First-principles data

HISS predicts that the (100) surface of InCrO3 [Pnma] (10.7 Å film) (remark: not the ground state) has a calculated band gap of 3.29 eV.
DFT-r2SCAN predicts that HfPdSi [P21/m] has a calculated band gap of 0.00 eV.
r2SCAN+D3(BJ) gives KAs [P212121] a calculated band gap of 1.03 eV.
DFT-PBEsol gives the (10$\bar{1}$0) surface of LiOsF$_{6}$ [#148] (slab thickness = 4.6 Å) a calculated band gap of 0.40 eV.
DFT-HSE06 gives the (100) surface of ScNi$_{2}$B$_{2}$C [#139] (slab thickness = 8.4 Å) a calculated band gap of 0.00 eV. In experiments on bulk ScNi2B2C (I4/mmm), the band gap is 0 eV (a metal, no gap).
DFT (LDA) predicts that La$_{2}$CoSi [#160] has a calculated band gap of 0.00 eV.
DFT-r2SCAN predicts that the (100) surface of TiFe$_{2}$Al$_{5}$ [#139] (slab thickness = 7.8 Å) has a calculated band gap of 0.00 eV.
DFT-HSE06 predicts that a (100) film of YNi2Zn4 (about 10 Å thick (on the ordered crystal's own axes), with Ag for the outermost Zn) has a calculated band gap of 0.00 eV.
DFT-HSE06 gives the (110) surface of Ti2RuAu [P4/mmm] (6.4 Å film) a calculated band gap of 0.00 eV.
DFT-HSE06 predicts that the (100) surface of AgCuIn$_{2}$Te$_{4}$ [#121] (slab thickness = 6.3 Å) has a calculated band gap of 1.26 eV.
DFT-HSE06 predicts that the (10$\bar{1}$0) surface of AuCu$_{5}$ [#189] (slab thickness = 11.7 Å) has a calculated band gap of 0.00 eV.
DFT-HSE06 gives the (010) surface of Sc$_{6}$Sb$_{5}$Te [#12] (slab thickness = 12.3 Å) a calculated band gap of 0.00 eV.
SCAN+rVV10 predicts that CrB-type NbB [#63] has a calculated band gap of 0.00 eV. When it is measured, the band gap is 0 eV (a metal, no gap).
DFT (LDA) gives Sr$_{2}$FeO$_{3}$Br [#129] a calculated band gap of 0.00 eV.
PBEsol+DMFT gives the (101) surface of Fe$_{2}$Ir$_{3}$Zn [#123] (slab thickness = 10.4 Å) a calculated band gap of 0.00 eV.
HISS predicts that a thin film exposing the (010) face of PtNi$_{2}$ (thickness ~11 Å, Fe replacing the outermost Ni atoms) has a calculated band gap of 0.00 eV.
r2SCAN+D3(BJ) predicts that the (100) surface of In$_{4}$SbSe$_{3}$ [#139] (slab thickness = 5.9 Å) has a calculated band gap of 0.00 eV.
DFT-HSE06 gives Y$_{3}$Ag$_{2}$Ga [#12] a calculated band gap of 0.00 eV.
DFT-r2SCAN gives TaTiMoAl$_{8}$Ni [#156] a calculated band gap of 0.00 eV.
DFT-HSE06 gives a thin film exposing the (100) face of SrPtAuSn$_{2}$ (≈9-Å-thick layer with the outermost Sn substituted by Pb, indices in the ordered crystal's lattice basis) a calculated band gap of 0.00 eV.
DFT-HSE06 predicts that the (100) surface of KHBr$_{2}$ [#140] (slab thickness = 3.6 Å) has a calculated band gap of 5.82 eV.
HSEsol gives the (11$\bar{2}$0) surface of SnGeSeTe [#160] (slab thickness = 4.2 Å) a calculated band gap of 1.38 eV.
r2SCAN+D3(BJ) predicts that the (010) surface of Ca$_{3}$YZr$_{2}$N$_{6}$ [#12] (slab thickness = 15.1 Å) has a calculated band gap of 0.00 eV.
HSE12s gives the (100) surface of Mg$_{2}$AgAlS$_{4}$ [#121] (slab thickness = 8.5 Å) a calculated band gap of 2.50 eV.
DFT-HSE06 predicts that the (010) surface of SrScCuTe$_{3}$ [#11] (slab thickness = 8.4 Å) has a calculated band gap of 2.06 eV.
DFT-HSE06 gives the (010) surface of SrAu$_{2}$Sn$_{2}$ [#11] (slab thickness = 9.2 Å) a calculated band gap of 0.00 eV.
TM predicts that the (10$\bar{1}$0) surface of Mg$_{2}$ScPd$_{2}$ [#164] (slab thickness = 11.7 Å) has a calculated band gap of 0.00 eV.
DFT-r2SCAN predicts that the (10$\bar{1}$0) surface of Nb$_{3}$W$_{2}$Mo$_{4}$ [#164] (slab thickness = 15.5 Å) has a calculated band gap of 0.00 eV.
r2SCAN+SOC predicts that TaIr$_{2}$Cu [#139] has a calculated band gap of 0.00 eV.
DFT-HSE06 predicts that Ga$_{2}$GeO$_{5}$ [#15] has a calculated band gap of 4.46 eV.
DFT-HSE06 predicts that the (110) surface of HfPd$_{2}$In [#123] (slab thickness = 7.1 Å) has a calculated band gap of 0.00 eV. Measurements on bulk HfPd2In (Heusler, Fm-3m) find a band gap of 0 eV (a metal, no gap).
DFT-HSE06 predicts that the (10-10) surface of Rh2Au3Zn4 [P-3m1] (7.4 Å film) has a calculated band gap of 0.00 eV.